Computed values

Q: What does HSE06 give for monoclinic Rb3BAs2 [#15]?
A: The calculated band-gap energy is 2.12 eV.

Task: estimate the r2SCAN result for tetragonal K2ZrMoN4 [#82].
Answer: calculated band-gap energy 2.40 eV

Q: What does optB86b-vdW give for ZrCl [P-3m1]?
A: The calculated band-gap energy is 0.00 eV.

Task: estimate the DD-r2SCANH result for LiCa2SiN3 [C2/c].
Answer: calculated band-gap energy 4.50 eV

Task: estimate the HSE06 result for Cu2MgGeSe4 [Pmn21].
Answer: calculated band-gap energy 1.37 eV

Task: estimate the HSE06 result for cubic LiBeSb [#216].
Answer: calculated band-gap energy 1.27 eV

Task: estimate the DD-r2SCANH with spin-orbit coupling result for monoclinic BiCl2F [#11].
Answer: calculated band-gap energy 4.05 eV

Task: estimate the r2SCAN result for orthorhombic BaMgH4 [#63].
Answer: calculated band-gap energy 2.82 eV

Q: What does HSE06 give for trigonal Rb3IF2 [#164]?
A: The calculated band-gap energy is 3.98 eV.

Task: estimate the r2SCAN+rVV10 result for tetragonal MgIn2Te4 (magnesium indium telluride) [#121].
Answer: calculated band-gap energy 1.17 eV

Q: What does HSE06 give for AuCl [Cmme]?
A: The calculated band-gap energy is 2.72 eV.

Task: estimate the LDA result for BeAlB2 [Cmcm].
Answer: calculated band-gap energy 0.00 eV

Task: estimate the r2SCAN result for orthorhombic SmBiV2O8 [#51] (nonmagnetic calculation) (remark: 4f levels left out).
Answer: calculated band-gap energy 3.08 eV

Q: What does HSE06 give for enargite (Cu3AsS4)?
A: The calculated band-gap energy is 0.94 eV.
As measured, it has a band gap of 1.24 eV.

Task: estimate the HSE06 result for NaGaS2 [C2/c].
Answer: calculated band-gap energy 3.72 eV

Task: estimate the G0W0 with spin-orbit coupling result for LiSbS2 [R-3].
Answer: calculated band-gap energy 2.30 eV

Q: What does HSE06 give for β-lithium metatitanate?
A: The calculated band-gap energy is 4.86 eV.

Task: estimate the r2SCAN result for trigonal TiMnCo3Sn [#156].
Answer: calculated band-gap energy 0.00 eV

Q: What does HSE06+D3 give for 12R-PbI2 [R-3m]?
A: The calculated band-gap energy is 2.82 eV.
In experiments on PbI2 (P-3m1), the band gap is 2.32 eV (298 K, direct).

Q: What does HSE06 give for rhombohedral NaAsF6 (sodium hexafluoroarsenate) [#148]?
A: The calculated band-gap energy is 8.31 eV.

Task: estimate the r2SCAN result for cubic Rb2PdF6 [#225].
Answer: calculated band-gap energy 2.82 eV

Task: estimate the r2SCAN result for monoclinic MgSb2O4 [#14].
Answer: calculated band-gap energy 2.58 eV

Task: estimate the HSE06 result for orthorhombic BaThO3 (barium thorate) [#74].
Answer: calculated band-gap energy 5.11 eV

Q: What does an optimally tuned hybrid with spin-orbit coupling give for tetragonal Be2PdS3 [#131]?
A: The calculated band-gap energy is 2.66 eV.

Q: What does HSE06 give for LiBaAs [P63/mmc]?
A: The calculated band-gap energy is 1.55 eV.

Q: What does r2SCAN+rVV10 give for trigonal LiCaLaCl6 [#143]?
A: The calculated band-gap energy is 4.50 eV.

Q: What does r2SCAN+rVV10 give for triclinic Cs6Tl4Ca5Cl20 [#1]?
A: The calculated band-gap energy is 4.91 eV.

Q: What does HSE06 give for monoclinic Rb2SrGeO4 [#11]?
A: The calculated band-gap energy is 4.80 eV.

Q: What does HSE06 give for rhombohedral AgCdF3 [#161]?
A: The calculated band-gap energy is 3.13 eV.

Task: estimate the HSE06 result for NaTa(BO3)2 [P-3].
Answer: calculated band-gap energy 4.64 eV

Q: What does r2SCAN give for monoclinic Cs2SrTa2O7 [#15]?
A: The calculated band-gap energy is 4.73 eV.

Task: estimate the HSE06 result for orthorhombic KPt3(CN)7 [#40].
Answer: calculated band-gap energy 2.30 eV